First-principles data

## calcium lanthanum iron silicide CaLaFe4Si4 [P4/mmm, tetragonal]
AM05 results
density of states within about 0.2 eV of the Fermi level: 0.770 states/eV per atom

## Mn-Ru-Li compound MnRu2Li [Fm-3m, cubic]
MS-B86bl results
remark: not the ground state
density of states within about 0.2 eV of the Fermi level: 1.153 states/eV per atom
mean Fermi velocity: 3.466 10⁵ m/s
spin polarisation near the Fermi level: 21.69 %
largest spin moment on one atom: 2.544 μB

## Fe-In compound FeIn [P6/mmm, hexagonal], ↑↑ spin arrangement
WC results
density of states within about 0.2 eV of the Fermi level: 0.729 states/eV per atom
spin polarisation near the Fermi level: -40.93 %
largest spin moment on one atom: 2.125 μB

## strontium lithium indium germanide SrLi2InGe [I4mm, tetragonal]
r2SCAN+rVV10 results
density of states within about 0.2 eV of the Fermi level: 0.439 states/eV per atom

## Ru-Co-Au compound Ru4CoAu4 [I4/mmm, tetragonal]
MS0 results
density of states within about 0.2 eV of the Fermi level: 0.769 states/eV per atom
spin polarisation near the Fermi level: -8.23 %
largest spin moment on one atom: 2.376 μB

## VIr4Si5 [P3m1]
vdW-DF-C09 results
density of states within about 0.2 eV of the Fermi level: 0.444 states/eV per atom

## platinum silicide Pt7Si [Fm-3m, cubic]
r2SCAN results
density of states within about 0.2 eV of the Fermi level: 1.024 states/eV per atom
shear modulus (Hill average): 52.64 GPa
Young's modulus (Hill average): 148.0 GPa
elastic constant C11: 327.8 GPa
elastic constant C12: 229.5 GPa
elastic constant C44: 55.11 GPa

## SnZn4Se5 [I4/mmm], at 10 GPa
vdW-DF-C09 results
density of states within about 0.2 eV of the Fermi level: 0.181 states/eV per atom

## hafnium tungsten carbide Hf2W2C3 [C2/m, monoclinic], keeping the Hf2Ta2C3 lattice
PBEsol results
density of states within about 0.2 eV of the Fermi level: 0.396 states/eV per atom

## CeCoGeH [P4/nmm, tetragonal]
SCAN results
remark: doubtful: the average over energy may be far from the value at the Fermi level itself, and can even change the other way
density of states within about 0.2 eV of the Fermi level: 1.498 states/eV per atom

## Mn-Sn compound Mn3Sn [P6_3/mmc, hexagonal], at a pressure of 4 GPa
rVV10 results
density of states within about 0.2 eV of the Fermi level: 0.917 states/eV per atom
spin polarisation near the Fermi level: 11.68 %
largest spin moment on one atom: 1.667 μB
magnetocrystalline anisotropy (positive for an easy axis): -0.070 meV/atom
magnetocrystalline anisotropy per volume (positive for an easy axis): -0.821 MJ/m³
orbital moment of the most magnetic element: 0.022 μB
experiment: Mn3Sn (P63/mmc) at ambient pressure: ordered moment = 3 μB (for Mn, by neutron diffraction)

## lithium ruthenium carbide LiRu3C [Pm-3m, cubic], keeping the LiFe3C lattice
LDA results
density of states within about 0.2 eV of the Fermi level: 0.962 states/eV per atom

## ordered Hf1.5Ti0.5Cu [Amm2, orthorhombic]
rVV10 results
density of states within about 0.2 eV of the Fermi level: 0.564 states/eV per atom

## Cd3N2 [P-3m1]
LDA results
density of states within about 0.2 eV of the Fermi level: 0.096 states/eV per atom

## HfSTe [Aem2]
BEEF-vdW results
density of states within about 0.2 eV of the Fermi level: 0.191 states/eV per atom

## Cu-Fe-Bi compound CuFeBi [P4/nmm, tetragonal]
r2SCAN results
density of states within about 0.2 eV of the Fermi level: 0.404 states/eV per atom
spin polarisation near the Fermi level: -23.07 %
largest spin moment on one atom: 2.955 μB
orbital moment of the most magnetic element: 0.098 μB

## lanthanum neodymium tin oxide LaNd2SnO [P4/mmm, tetragonal], under biaxial strain of +2% in the (001) plane, other dimensions fixed
PBEsol results
remark: doubtful: the cells may be in different spin or electronic states, so their differences needn't come from the stated change
density of states within about 0.2 eV of the Fermi level: 3.419 states/eV per atom
spin polarisation near the Fermi level: 87.60 %
largest spin moment on one atom: 3.300 μB
energy relative to the unstrained cell: 9.683 meV/atom

## CuInSn [P4mm], at 1 GPa
SCAN results
density of states within about 0.2 eV of the Fermi level: 0.374 states/eV per atom

## Ta3NbW2Ag2 [Pmm2]
rVV10 results
density of states within about 0.2 eV of the Fermi level: 0.849 states/eV per atom

## Mg-Ir-Sn compound MgIrSn2 [Cmcm, orthorhombic], -1.5% uniaxial deformation along [001]
r2SCAN results
density of states within about 0.2 eV of the Fermi level: 0.269 states/eV per atom
energy relative to the unstrained cell: 1.796 meV/atom
uniaxial stress, positive in tension: -1.920 GPa

## yttrium gallium aluminum silicide Y2GaAl4Si [Amm2, orthorhombic], -0.75% biaxial strain parallel to (001)
PBEsol results
density of states within about 0.2 eV of the Fermi level: 0.214 states/eV per atom
energy relative to the unstrained cell: 0.484 meV/atom
mean in-plane stress, positive in tension: -0.588 GPa

## zinc lead titanium nitride ZnPbTi4N2 [P-6m2, hexagonal]
r2SCAN+rVV10 results
density of states within about 0.2 eV of the Fermi level: 0.569 states/eV per atom

## Nb3Cr2Mo3 [Immm], on the lattice of Nb3W2Mo3
r2SCAN+rVV10 results
density of states within about 0.2 eV of the Fermi level: 0.558 states/eV per atom

## zirconium titanium oxide Zr3TiO [Pm-3m, cubic]
r2SCAN results
density of states within about 0.2 eV of the Fermi level: 0.816 states/eV per atom

## thallium iridium sulfide Tl4IrS4 [C2/m, monoclinic]
HSE06 results
density of states within about 0.2 eV of the Fermi level: 0.353 states/eV per atom

## Sc4AuAg2Cd [R-3m], +3% uniaxial strain along [0001]
r2SCAN results
density of states within about 0.2 eV of the Fermi level: 0.735 states/eV per atom
energy relative to the unstrained cell: 7.310 meV/atom
uniaxial stress, positive in tension: 3.650 GPa

## indium lithium strontium phosphide In2Li2SrP2 [R-3m, rhombohedral]
rSCAN results
density of states within about 0.2 eV of the Fermi level: 0.147 states/eV per atom

## C15 W2Zr
SCAN results
density of states within about 0.2 eV of the Fermi level: 0.433 states/eV per atom

## Mg-Sc-Ir compound MgScIr4 [F-43m, cubic]
r2SCAN results
density of states within about 0.2 eV of the Fermi level: 0.848 states/eV per atom

## MoPt3 [Pmmn]
MS-B86bl results
density of states within about 0.2 eV of the Fermi level: 0.674 states/eV per atom

## ordered ZrIrIn0.5Al0.5 [P-6m2, hexagonal]
AM05 results
density of states within about 0.2 eV of the Fermi level: 0.557 states/eV per atom

## Fe2PtNiN [P4/mmm], at 15 GPa
PBEsol results
density of states within about 0.2 eV of the Fermi level: 0.849 states/eV per atom
spin polarisation near the Fermi level: -54.67 %
largest spin moment on one atom: 2.444 μB
magnetocrystalline anisotropy (positive for an easy axis): 0.365 meV/atom
magnetocrystalline anisotropy per volume (positive for an easy axis): 5.664 MJ/m³
orbital moment of the most magnetic element: 0.029 μB